Calculated properties

Within PBE+U, EuFe6Sn4Ge2 (P6/mmm, no. 191) is found to have a cell volume per atom of 16.6 A^3/atom.
TiWNi2 (P4/mmm) was studied in PBE, where its magnetic moment per atom equals 0.00 μB per atom.
NbZrTi2O8 (I-4m2, no. 119) was studied in SevenNet-0 (machine-learned potential), where its single-crystal elastic constant C44 equals 14.19 GPa.
Within PBEsol, Mg2GeSiN4 (Pc, no. 7) is found to have a m_h* (harmonic average over directions) of 1.528 mₑ.
In experiments on NbP (non-centrosymmetric tetragonal, I41md), the band gap is 0 eV (metallic, no gap). Within HSEsol, NbP (niobium monophosphide) (P63/mmc, no. 194) is found to have a calculated band gap of 0.00 eV.
SrTi2ZrO6 (P4/mmm) (at 8 GPa) was studied in PBEsol, where its cell volume per atom equals 11.0 A^3/atom.
Experiment gives YGa2 (P6/mmm) a volume of 21.05 Å³/atom (diffraction). Within PBEsol, YGa2 (P6/mmm, no. 191) is found to have a cell volume per atom of 20.2 A^3/atom.
LuScTa2O8 (P2, no. 3) was studied in SevenNet-l3i5 (machine-learned potential), where its formation enthalpy equals -3.24 eV/atom.
Cd2SSe (P4/nmm, no. 129) was studied in LDA (remark: doubtful), where its electronic DOS in a window of about ±0.2 eV centered on the Fermi energy equals 0.123 states/eV per atom.
Within MACE-MPA-0 (machine-learned potential), RhCo3 (Cmmm, no. 65) (biaxial ε_∥ = -0.8%, (010) plane) is found to have a cell volume per atom of 11.9 A^3/atom.
NaBaTiBiO6 (F-43m, no. 216) (at p = 12 GPa) was studied in r²SCAN0, where its calculated band gap equals 3.86 eV.
ZrGeSiO6 (P2, no. 3) (at p = 5 GPa) was studied in PBEsol, where its CBM effective mass equals 0.66 mₑ.
V2WTiO8 (Pm, no. 6) was studied in r²SCAN+rVV10, where its electronic DOS in a window of about ±0.4 eV centered on the Fermi energy equals 0.293 states/eV per atom, its spin polarization near the Fermi level equals 78.18 % and its maximum spin magnetic moment on a single atom equals 1.577 μB.
Al5GaN6 (P31m) (-1.5% uniaxial strain along [0001]) was studied in PBEsol, where its cell volume per atom equals 10.5 A^3/atom.
ScYSi2O7 (C2, no. 5) was studied in PBE (remark: doubtful), where its m_h* (harmonic average over directions) equals 2.333 mₑ.
In the lab, unstrained NaBr (Fm-3m) shows a band gap of 7.1 eV. Within GW (G₀W₀@PBE), B1 sodium bromide (biaxial ε_∥ = +1.5%, (001) plane) is found to have a calculated smallest direct gap of 6.480 eV.
Ti4TeO3 (P-6m2) was studied in PBE, where its cell volume per atom equals 12.3 A^3/atom.
YScIn2N4 (Fmmm, no. 69) (uniaxial [010] strain of +1.5%) was studied in PBE, where its m_h* (harmonic average over directions) equals 0.489 mₑ, its E_strain equals 1.604 meV atom⁻¹ and its uniaxial stress σ (positive in tension) equals 2.614 GPa.
TaNb3V2C3 (Cm) was studied in MACE-MPA-0 (machine-learned potential), where its formation enthalpy equals -0.50 eV/atom.
In the lab, GaAl3O6 (alloy, R-3c) shows a band gap of 7.88 eV (film, XPS energy-loss onset). GaAl3O6 (R3, no. 146) (biaxial ε_∥ = -1.2%, (0001) plane) was studied in PBE+D3, where its calculated band gap equals 4.68 eV.
MgCdSnGeO6 (R3, no. 146) (uniaxial [1-100] strain of +1%) was studied in r2SCAN, where its m_h* (harmonic average over directions) equals 1.937 mₑ.
Within PBEsol, murashkoite (iron(III) phosphide) ((001) in-plane biaxial strain of +2%, no out-of-plane cell relaxation) (remark: not the ground state) is found to have a mean nearest-neighbour distance of 2.222 Å, a distance from iron to the closest atom in its first coordination shell of 2.222 Å and a maximum first-shell Fe–neighbour separation r_max of 2.345 Å.
ScGa3C (Pm-3m, no. 221) was studied in LDA, where its formation enthalpy equals 0.53 eV/atom.
Cu2InGaO4 (P-3m1, no. 164) was studied in PBE, where its calculated band gap equals 0.33 eV.
Within PBEsol, ScMnNi2P2 (Pmn21, no. 31) is found to have an electronic DOS in a window of about ±0.4 eV centered on the Fermi energy of 0.576 states/eV per atom, a spin polarization near the Fermi level of -0.51 % and a maximum spin magnetic moment on a single atom of 2.934 μB.
Ti3HfCN3 (R3m, no. 160) (biaxial ε_∥ = +1.5%, (0001) plane) was studied in PET-OMAD-S (machine-learned potential), where its cell volume per atom equals 10.2 A^3/atom.
InAl3O6 (R3, no. 146) (biaxial ε_∥ = -0.75%, (10-10) plane) was studied in PBE, where its cell volume per atom equals 9.6 A^3/atom.
Within PBEsol, Na2TaNbO6 (R-3) (remark: without LO-TO splitting) is found to have an ω_max(Γ) of 924 cm⁻¹.
NaSrIn3P4 (P-43m) was studied in MACE-MPA-0+D3(BJ) (machine-learned potential) (remark: without LO-TO splitting), where its ω_max(Γ) equals 367 cm⁻¹.
Experiment gives BaTiO3 (P4mm) a volume of 12.85 Å³/atom (diffraction). tetragonal barium titanium oxide was studied in PBE, where its cell volume per atom equals 13.5 A^3/atom.
Li2CdSnGa2 (R3m, no. 160) was studied in PBE (remark: without LO-TO splitting), where its ω_max(Γ) equals 286 cm⁻¹.
Ge5Si7 (Cm, no. 8) (biaxial ε_∥ = +1%, (001) plane) was studied in PBEsol, where its m_h* (harmonic average over directions) equals 0.162 mₑ.